Compound	Symmetry	Case	experimental value	Functional	Remark	Result
RbTcF6	Fm-3m	+3% biaxial strain in the (110) plane	-	HSE06	doubtful	computed smallest direct gap 2.157 eV
Cu2GeS3	P31m	on the lattice of Cu2GeSe3	unstrained Cu2GeS3 (Cc): band gap = 1.65 eV (powder, 295 K, quantum-efficiency edge)	HSE06	-	computed band gap 0.00 eV
CaLaS2F	P4/nmm	-	-	PET-MAD-S 1.6 (machine-learned potential)	without LO-TO splitting	highest zone-center phonon 400 cm⁻¹
AgCu	P4/mmm	-	-	RPA@r2SCAN	-	formation energy 0.09 eV per atom
Ca4RuN4	P-1	-	-	SevenNet-0 (machine-learned potential)	-	volume 15.9 Å³ per atom
A15 Ti3Hg	-	-	-	PBEsol	-	density of states within about 0.2 eV of the Fermi level 0.889 states/eV per atom
IrRhZnAl	F-43m	-2.4% biaxial strain in the (110) plane, other dimensions held	-	LDA (VWN)	-	density of states within about 0.2 eV of the Fermi level 0.240 states/eV per atom; mean Fermi velocity 9.329 10⁵ m/s
LiLaCoAl2	P4/mmm	-	-	SevenNet-l3i5 (machine-learned potential)	-	lowest optical phonon at the zone centre (negative if imaginary) -93.40 cm⁻¹
La2YFe3Si6	C2/m	-	-	r²SCAN	-	formation energy -0.51 eV per atom
V4Ni	C2/m	-	-	r²SCAN	-	volume 12.6 Å³ per atom
NbPt2S2Se4	P3m1	-	-	revTPSS	doubtful: it includes the strain energy of another functional's geometry	formation energy -0.48 eV per atom
KAsS2	P-3m1	-	-	M11-L	-	computed smallest direct gap 1.877 eV
ordered Sn0.25Si0.75	Pmmn	-1.5% biaxial strain in the (010) plane	-	GFN1-xTB (tight binding)	without LO-TO splitting	highest zone-center phonon 500 cm⁻¹
Hg6S2SeTe3	P3m1	-	-	PET-OMat-S (machine-learned potential)	-	volume 32.5 Å³ per atom
Mg3Sn3S2Se4	P-3m1	-	-	r2SCAN+rVV10	-	density of states within about 0.4 eV of the Fermi level 0.100 states/eV per atom
Zr2AgZn6	P6/mmm	-	-	PET-OMAD-S (machine-learned potential)	without LO-TO splitting	highest zone-center phonon 234 cm⁻¹
InGaZnO4	R3m	-2% biaxial strain in the (11-20) plane	InGaZnO4 (R-3m): density = 6.1 g/cm³ (single crystal, epitaxial film, X-ray reflectivity)	r²SCAN	-	lattice constant a 3.289 Å; lattice constant c 25.29 Å; density 6.468 g/cm³; mean distance to the nearest neighbour 1.966 Å; shortest distance from In to its first shell of neighbours 2.157 Å; longest distance from In to its first shell of neighbours 2.200 Å
Ti2Pt3	C2/m	-	-	SOGGA	-	density of states within about 0.2 eV of the Fermi level 0.817 states/eV per atom
Sc2PtAg	P4/mmm	-	-	MACE-MPA-0 (machine-learned potential)	-	elastic constant C44 44.20 GPa; Poisson's ratio (Hill average) 0.333; longitudinal speed of sound in a polycrystal 3.995 km/s; transverse speed of sound in a polycrystal 2.001 km/s; elastic Debye temperature 250.1 K
Na2CaHfTe4	P2/m	-1.6% biaxial strain in the (001) plane	-	MN15-L	-	computed smallest direct gap 0.368 eV
ordered Cd0.25Zn0.5Hg0.25S0.25Te0.75	Amm2	-	-	r²SCAN	-	electron effective mass 0.10 electron masses
DyCoSi3	I4mm	-	-	LDA+U	-	density of states within about 0.2 eV of the Fermi level 0.329 states/eV per atom; spin polarisation near the Fermi level -5.75 %; largest spin moment on one atom 4.920 μB
FePdNi4	F-43m	-	-	PBEsol	-	density 9.524 g/cm³; mean distance to the nearest neighbour 2.437 Å; lattice constant a 6.518 Å; mean distance from the Fe site to its 16 nearest neighbours 2.732 Å
K2HSBr	P21/m	-	-	r²SCAN	-	lattice constant a 6.600 Å; lattice constant b 4.827 Å; lattice constant c 8.967 Å; density 2.239 g/cm³; mean distance to the nearest neighbour 2.340 Å; β of the conventional cell 96.89 °
SiO2	P21/c	+0.75% biaxial strain in the (100) plane	-	non-SCC DFTB (tight binding)	-	energy relative to the unstrained cell 0.026 meV/atom; mean in-plane stress, positive in tension 0.267 GPa
ordered Cd0.75Zn0.25Se0.5Te0.5	R3m	-	-	PBEsol0	-	computed band gap 1.68 eV
Ca2LaTaO6	R-3	-	Ca(La0.5Ta0.5)O3 (alloy, perovskite, P21/c): static permittivity = 23 (ceramic, microwave frequency)	r2SCAN+D3(BJ)-ATM	-	static dielectric constant 28.6
Li5TlO4	P2/m	-	-	r²SCAN	-	formation energy -1.75 eV per atom
SrPt2Zn3	P6/mmm	-	-	SevenNet-l3i5 (machine-learned potential)	-	lowest optical phonon at the zone centre (negative if imaginary) 78.65 cm⁻¹
Mn3HgTe4	P1	+3% uniaxial strain along [010], other dimensions held	-	r²SCAN	-	mean distance to the nearest neighbour 2.767 Å; shortest distance from Hg to its first shell of neighbours 2.860 Å; longest distance from Hg to its first shell of neighbours 2.879 Å
HfMnAu4	P4/mmm	at 16 GPa	-	HSE12s	-	magnetic moment 0.74 μB per atom
KLiCu2Br4	I222	-	-	PET-OMat-S (machine-learned potential)	-	shear modulus (Hill average) 4.79 GPa; Young's modulus (Hill average) 12.35 GPa; Poisson's ratio (Hill average) 0.290; longitudinal speed of sound in a polycrystal 2.163 km/s; transverse speed of sound in a polycrystal 1.177 km/s; elastic Debye temperature 126.3 K